{"compound": "WReSe3Te", "space_group": "P3m1", "method": "DFT (LDA)", "N(E) within ~0.2 eV of EF [states/eV per atom]": 0.576, "maximum spin magnetic moment on a single atom [μB]": 0.003}
{"compound": "intermetallic PtNi3Zn4", "space_group": "R3", "system": "lattice parameters set to PtNi3Al4 values", "method": "DFT (LDA)", "N(E) within ~0.2 eV of EF [states/eV per atom]": 0.525}
{"compound": "Nb5VN3 (niobium vanadium nitride)", "space_group": "Cm", "system": "biaxially strained by -0.75% in the (001) plane", "method": "DFT-PBE", "N(E) within ~0.2 eV of EF [states/eV per atom]": 0.446, "E(ε) − E(0) [meV per atom]": 2.050, "average in-plane normal stress (+ tensile, − compressive) [GPa]": -3.414}
{"compound": "intermetallic LaAgAl3", "space_group": "I4mm", "system": "lattice parameters set to LaCuAl3 values", "method": "DFT-r2SCAN", "N(E) within ~0.2 eV of EF [states/eV per atom]": 0.246}
{"compound": "intermetallic Sc2In", "space_group": "P63/mmc", "method": "DFT-r2SCAN", "N(E) within ~0.2 eV of EF [states/eV per atom]": 1.367}
{"compound": "intermetallic PtAu", "space_group": "R-3m", "method": "DFT-PBE", "N(E) within ~0.2 eV of EF [states/eV per atom]": 0.603, "average Fermi velocity [10⁵ m/s]": 6.215, "GH [GPa]": 45.03, "Young's modulus (Voigt–Reuss–Hill average) [GPa]": 125.2, "C11 [GPa]": 284.2, "C12 [GPa]": 150.3}
{"compound": "intermetallic Fe2Co3Ag3", "space_group": "P4mm", "method": "DFT-PBEsol", "N(E) within ~0.2 eV of EF [states/eV per atom]": 0.764, "electron spin polarization in an energy window around EF [%]": -54.90, "maximum spin magnetic moment on a single atom [μB]": 2.865}
{"compound": "KCrAs (potassium chromium arsenide)", "space_group": "P4/nmm", "method": "DFT-PBEsol", "N(E) within ~0.2 eV of EF [states/eV per atom]": 0.834, "maximum spin magnetic moment on a single atom [μB]": 1.884}
{"compound": "PdCuNiSn", "space_group": "F-43m", "method": "DFT-PBEsol", "N(E) within ~0.2 eV of EF [states/eV per atom]": 0.493, "average Fermi velocity [10⁵ m/s]": 7.122}
{"compound": "BaMnCoAs2 (barium manganese cobalt arsenide)", "space_group": "I-4m2", "method": "vdW-DF-C09", "remark": "doubtful", "N(E) within ~0.2 eV of EF [states/eV per atom]": 0.747, "electron spin polarization in an energy window around EF [%]": -0.23, "maximum spin magnetic moment on a single atom [μB]": 2.403}
{"compound": "D03 Mn3Ga", "method": "DFT-PBEsol", "remark": "not the ground state", "N(E) within ~0.2 eV of EF [states/eV per atom]": 1.381, "average Fermi velocity [10⁵ m/s]": 1.521, "electron spin polarization in an energy window around EF [%]": 28.34, "GH [GPa]": 85.54, "Young's modulus (Voigt–Reuss–Hill average) [GPa]": 227.7, "C11 [GPa]": 280.2}
{"compound": "intermetallic WMo", "space_group": "Imma", "system": "+1.2% [010] uniaxial strain", "method": "DFT-PBEsol", "N(E) within ~0.2 eV of EF [states/eV per atom]": 0.532, "E(ε) − E(0) [meV per atom]": 2.531, "uniaxial stress (tension positive) [GPa]": 4.348}
{"compound": "BFO", "space_group": "R3c", "method": "WC", "remark": "not the ground state", "N(E) within ~0.2 eV of EF [states/eV per atom]": 0.579, "electron spin polarization in an energy window around EF [%]": -57.94, "maximum spin magnetic moment on a single atom [μB]": 2.708, "experimental value": "ordered moment 4.11 μB (rhombohedrally distorted perovskite, single crystal, for Fe)"}
{"compound": "niobium ditelluride", "system": "ultrathin sheet, lattice parameters set to MoTe2 values", "method": "DFT-PBEsol", "N(E) within ~0.2 eV of EF [states/eV per atom]": 1.227}
{"compound": "NiSi2", "space_group": "Fm-3m", "system": "+2% biaxial strain in the (110) plane", "method": "optB88-vdW", "N(E) within ~0.2 eV of EF [states/eV per atom]": 0.299, "average Fermi velocity [10⁵ m/s]": 6.720}
{"compound": "intermetallic TiTaNb2Ru4", "space_group": "Amm2", "method": "DFT-r2SCAN", "N(E) within ~0.2 eV of EF [states/eV per atom]": 0.872}
{"compound": "intermetallic Co3Au", "space_group": "Pm-3m", "system": "ε = +4.5% along [111], all other strain components zero", "method": "optB88-vdW", "N(E) within ~0.2 eV of EF [states/eV per atom]": 1.094, "average Fermi velocity [10⁵ m/s]": 3.189, "electron spin polarization in an energy window around EF [%]": -74.34, "maximum spin magnetic moment on a single atom [μB]": 1.686}
{"compound": "intermetallic La2Ni2In", "space_group": "P4/mbm", "method": "DFT-PBE", "N(E) within ~0.2 eV of EF [states/eV per atom]": 0.701}
{"compound": "InGaAsSb", "space_group": "R3m", "system": "+2% biaxial strain in the (0001) plane, other dimensions held", "method": "PBE+D3(BJ)", "N(E) within ~0.2 eV of EF [states/eV per atom]": 0.093}
{"compound": "Sr2RuNbO6", "space_group": "P4/mmm", "method": "DFT-PBE", "N(E) within ~0.2 eV of EF [states/eV per atom]": 0.246, "maximum spin magnetic moment on a single atom [μB]": 0.880}
{"compound": "intermetallic PtPb4", "space_group": "P4/nbm", "method": "DFT-PBE", "N(E) within ~0.2 eV of EF [states/eV per atom]": 0.503}
{"compound": "CrAsBr", "space_group": "P-6m2", "system": "lattice parameters set to MoAsBr values", "method": "RPBE", "N(E) within ~0.2 eV of EF [states/eV per atom]": 0.896, "electron spin polarization in an energy window around EF [%]": 1.36, "maximum spin magnetic moment on a single atom [μB]": 3.038}
{"compound": "intermetallic W3Nb3PtAg", "space_group": "Pmmm", "system": "lattice parameters set to W3Mo3PtAg values", "method": "DFT-r2SCAN", "N(E) within ~0.2 eV of EF [states/eV per atom]": 0.931}
{"compound": "copper indium oxide", "space_group": "P4mm", "system": "under 16 GPa", "method": "PBE+D3(BJ)", "N(E) within ~0.2 eV of EF [states/eV per atom]": 0.253, "average Fermi velocity [10⁵ m/s]": 6.291}